We ran r2SCAN on lithium nickel vanadate (space group No. 91) and found that its ρ is 4.40 g/cm³, its energy relative to competing phases is -9 meV atom⁻¹ and its E$_{coh}$ per atom is 5.38 eV/atom. In experiments on LiNiVO4 (spinel, Fd-3m), the density is 4.328 g/cm³ (X-ray density). We ran an estimate of Ce³⁺'s light (r²SCAN+U ΔSCF and a learned potential's force constants) on Gd2Si2O7 (space group P-1) and found that its estimated Stokes shift for trivalent cerium is 0.33 eV and its predicted full width at half maximum of each of the two Ce³⁺ emission sub-bands at 300 K is 234 meV. When Y11GaW12O48 (space group P1) is calculated with r²SCAN+U, the G-modulus is 67 GPa and the Young modulus is 174 GPa. We ran r²SCAN0 on K$_{4}$Ta$_{2}$Se$_{9}$ (space group No. 2) and found that its calculated minimum vertical gap between the valence and conduction bands is 3.23 eV, its ρ is 4.27 g/cm³ and its energy relative to competing phases is 24 meV atom⁻¹. We ran r2SCAN on high-temperature YBO3 (space group C2/c) and found that its ρ is 4.09 g/cm³, its energy relative to competing phases is 29 meV atom⁻¹ and its E$_{coh}$ per atom is 7.12 eV/atom. When Y$_{2}$CuPaO$_{6}$ (space group No. 166) is calculated with r2SCAN, the atomic volume is 14 A^3/atom. We ran r²SCAN+U on K18Ni10Sn11O40 (space group P1) and found that its ΔE$_{f}$ is -1.7 eV/atom. When ordered Ca$_{2}$Mg$_{1.5}$Cd$_{1.5}$AgAs$_{4}$ (space group No. 156) is calculated with r2SCAN, the net magnetization is 0.0 μB per atom. When CsMo$_{35}$Sb$_{14}$P$_{28}$ (space group No. 174) is calculated with r²SCAN+rVV10, the bulk modulus B is 47 GPa. We ran r²SCAN-L on MgPt (space group No. 123) and found that its ΔE$_{f}$ is -0.9 eV/atom. In the lab, MgPt (P213) shows a formation enthalpy of -157 kJ/mol (give or take 0.022, at 298 K, by solution calorimetry). When CsNb$_{3}$Sb$_{5}$ (space group No. 191) is calculated with r²SCAN+rVV10, the ΔE$_{f}$ is -0.4 eV/atom. When YNi$_{4}$Sn (space group No. 216) is calculated with r2SCAN, the atomic volume is 14 A^3/atom.